Simulation summary

## LiGaO2 (#141)
B3PW91 results
calculated electronic band gap: 5.44 eV
experiment: LiGaO2 (Pna21): band gap 5.2 eV

## Zn3WN4 (#121)
GLLB-SC results
calculated electronic band gap: 3.42 eV
experiment: Zn3WN4 (Pmn21): band gap 4.0 eV (powder, diffuse reflectance)

## Sr2Sb2O7 (Imma), -0.8% biaxial strain in the (001) plane
optB86b-vdW results
calculated electronic band gap: 1.74 eV
experiment: unstrained Sr2Sb2O7 (orthorhombic, Imma): band gap 4.3 eV (powder, UV-vis diffuse reflectance)

## Hg2Zn2SSe3 (#160)
optPBE-vdW results
calculated electronic band gap: 0.00 eV

## Cd3PBrI2 (Pm), +0.75% uniaxial strain along [010]
HSE06 results
calculated electronic band gap: 2.17 eV

## Sc2Te2Se (#9)
MS1 results
calculated electronic band gap: 0.88 eV

## Hf4AuC2P (P-6m2)
HSE06 results
calculated electronic band gap: 0.00 eV

## Hf2TaCN (#160)
r²SCAN results
calculated electronic band gap: 0.00 eV

## Tl2PBi (#122), constrained to the In2PBi lattice
HSE12s+SOC results
calculated electronic band gap: 0.00 eV

## Zr4Mo4Al3Ga (#38)
HSE06 results
calculated electronic band gap: 0.00 eV

## zinc-blende AlP (#216), +1.2% uniaxial deformation along [111]
HSE06 results
calculated electronic band gap: 2.31 eV
experiment: unstrained AlP (F-43m): band gap 2.5 eV

## In6AlAs7 (R3m)
B3LYP+SOC results
calculated electronic band gap: 0.59 eV